First-principles data

When carbon bisulfide (CS$_2$) (Pnma) (at 2 GPa) is calculated with HSE06+D3, the calculated E$_g$ (direct) is 3.734 eV.
When CuW$_8$ (I4/mmm) is calculated with DFT-r2SCAN, the ρ$_{calc}$ is 18.14 g cm⁻³, the mean nearest-neighbour (NN) spacing is 2.714 Å, the cell length a is 9.415 Å, the unit cell dimension c is 3.170 Å and the mean bond length between the Cu site and its 8 nearest neighbours is 2.723 Å.
We ran DFT-PBEsol on Pd2Bi (Cmc21) and found that its calculated bandgap energy is 0.00 eV. Measurements on Pd2Bi (B8_1, P63/mmc) find a band gap of 0 eV (a metal, no gap).
We ran DFT-PBEsol on Co9B2Ge4 (I-42m) (+4.5% uniaxial strain along [001]) and found that its density of states within about 0.4 eV of the Fermi energy is 0.862 states/eV per atom, its spin polarization P close to the Fermi level is -23.24 %, its highest spin moment of any atom is 0.609 Bohr magnetons, its strain energy per atom is 13.27 meV/atom and its stress along the uniaxial loading direction (positive for tension) is 9.332 GPa.
We ran DFT-PBEsol on HfCo$_4$Ga$_3$ (I4/mmm) and found that its formation energy from the elements is -0.43 eV atom⁻¹.
When MgCd$_5$S$_3$Te$_3$ (P3m1) is calculated with DFT-PBEsol, the elastic constant C$_{44}$ is 11.52 GPa, the Poisson's ratio (Voigt–Reuss–Hill average) is 0.368, the longitudinal acoustic velocity (polycrystalline average) is 3.597 km/s, the transverse elastic wave velocity in the polycrystal is 1.641 km/s and the Debye temperature from elastic wave velocities is 179.1 K.
We ran DFT-PBEsol on Hf$_2$Ni$_2$Zn$_3$ (C2/m) and found that its formation energy from the elements is -0.40 eV atom⁻¹.
We ran DFT-r2SCAN on NbAl6 (C2/m) (-0.8% uniaxial strain along [001]) and found that its maximum distance from Nb to its first-shell neighbors is 2.860 Å and its mean strain normal to the load axis is 0.190 %.
We ran PBEsol+SOC on V2Se3 (R-3) (remark: doubtful: the run may have ended in a false, metastable or unconverged electronic or spin state) and found that its density of states within about 0.2 eV of the Fermi energy is 0.602 states/eV per atom and its highest spin moment of any atom is 1.602 Bohr magnetons.
We ran DFT-HSE06 on Ga$_2$S$_2$Te (I4$_1$md) (-1% biaxial strain in the (110) plane) and found that its average volume per atom is 25.8 Å^3/atom.
When α-elemental tantalum is calculated with EAM (force field), the average volume per atom is 18.0 Å^3/atom. As measured, it has a volume of 18.06 Å³/atom (diffraction).
We ran BEEF-vdW on D019 Mn3Ga (P63/mmc) (at 4 GPa) (remark: not the ground state) and found that its calculated bandgap energy is 0.00 eV. In experiments on Mn3Ga (tetragonal DO22, I4/mmm) at ambient pressure, the band gap is 0 eV (a metal, no gap).
When trichloromethane (CHCl$_3$) (P6$_3$) (at 8 GPa) is calculated with r²SCAN+D3(BJ) (remark: doubtful), the hole effective mass m$_h$* harmonically averaged over directions is 2.510 m_e.
We ran DFT-HSE06 on Zr3Pt2NiGe3 (P3m1) (-0.5% biaxial strain in the (11-20) plane) and found that its average volume per atom is 18.4 Å^3/atom.
We ran DFT-r2SCAN on Ti$_4$N$_3$ (I4/mmm) (at 2.5 GPa) and found that its cell length a is 4.201 Å, its unit cell dimension c is 8.482 Å, its ρ$_{calc}$ is 5.179 g cm⁻³, its mean nearest-neighbour (NN) spacing is 2.059 Å, its shortest center-to-vertex distance in the N coordination polyhedron is 2.001 Å and its maximum distance from N to its first-shell neighbors is 2.121 Å.
When InGa$_2$ (I4/mmm) (+3% biaxial strain in the (001) plane, other dimensions held) is calculated with r²SCAN+SOC (remark: doubtful: the k-mesh, or the interpolation on it, may be too coarse), the strain energy per atom is 13.31 meV/atom and the half-trace of the in-plane stress tensor (compression negative) is 2.919 GPa.
We ran MACE-MPA-0 (machine-learned potential) on Pt$_2$Pd$_2$GeSi$_3$ (Pm) and found that its average volume per atom is 15.4 Å^3/atom.
When copper aluminum selenide (CuAlSe$_2$) (Pmn2$_1$) is calculated with PET-OMAD-S (machine-learned potential), the ΔE vs. I$\bar{4}$2d order is 69.40 meV/atom.
We ran PET-OMat-S (machine-learned potential) on La$_4$Cu$_4$As$_3$P (Imm2) (at 1.5 GPa) and found that its average volume per atom is 20.9 Å^3/atom.
When Rh$_5$Al$_3$ (Cmmm) is calculated with DFT-r2SCAN, the density of states within about 0.2 eV of the Fermi energy is 0.526 states/eV per atom.
We ran DFT-PBEsol on trilithium tantalate (Li$_3$TaO$_4$) (Pmn2$_1$) and found that its average volume per atom is 11.1 Å^3/atom. As measured, Li3TaO4 (C2/c) has a volume of 9.43 Å³/atom (293 K, diffraction).
When SnZrS2Se2 (C2/m) is calculated with DFT (LDA), the density of states within about 0.2 eV of the Fermi energy is 0.222 states/eV per atom.
We ran DFT-HSE06 on Ta$_8$Ni$_3$Pt (P422) and found that its density of states within about 0.4 eV of the Fermi energy is 0.640 states/eV per atom.
We ran PET-OMat-S (machine-learned potential) on InAl$_2$NAs$_2$ (P3m1) and found that its elastic constant C$_{11}$ is 64.18 GPa, its elastic constant C$_{12}$ is 78.12 GPa, its elastic constant C$_{13}$ is 48.91 GPa, its elastic constant C$_{33}$ is 168.0 GPa and its elastic constant C$_{44}$ is 25.81 GPa.
When bixbyite nickelic oxide is calculated with SevenNet-0 (machine-learned potential), the bulk modulus B is 113 GPa.
We ran mBEEF on PdAuGa$_2$ (P4/mmm) and found that its density of states within about 0.2 eV of the Fermi energy is 0.255 states/eV per atom.
When Cd$_3$Hg$_2$Se$_2$Te$_3$ (Cm) is calculated with MACE-MPA-0 (machine-learned potential), the minimum optical phonon frequency ω$_{min}$ at the Γ point (imaginary modes negative) is 19.23 cm-1.
When ThCr2Ge2 (I4/mmm) (at 5 GPa) is calculated with DFT-PBEsol, the volume change is -3.697 %.
We ran N12 on LiBa$_2$CuAs$_2$ (P$\bar{6}$m2) and found that its bulk modulus B is 44 GPa.
When Cu8AgAu (P2/m) is calculated with PET-OMat-S (machine-learned potential), the G$_{Hill}$ is 39.31 GPa, the modulus of elasticity (Hill average) is 107.2 GPa, the Poisson's ratio (Voigt–Reuss–Hill average) is 0.364, the longitudinal acoustic velocity (polycrystalline average) is 4.250 km/s, the transverse elastic wave velocity in the polycrystal is 1.965 km/s and the Debye temperature from elastic wave velocities is 278.4 K.
When TaMo$_3$Se$_7$Te (P3m1) is calculated with rev-vdW-DF2, the formation energy from the elements is -0.65 eV atom⁻¹.
When perchlorobenzene (C$_6$Cl$_6$) (P2$_1$/c) is calculated with r²SCAN+D3(BJ)-ATM, the average volume per atom is 18.5 Å^3/atom.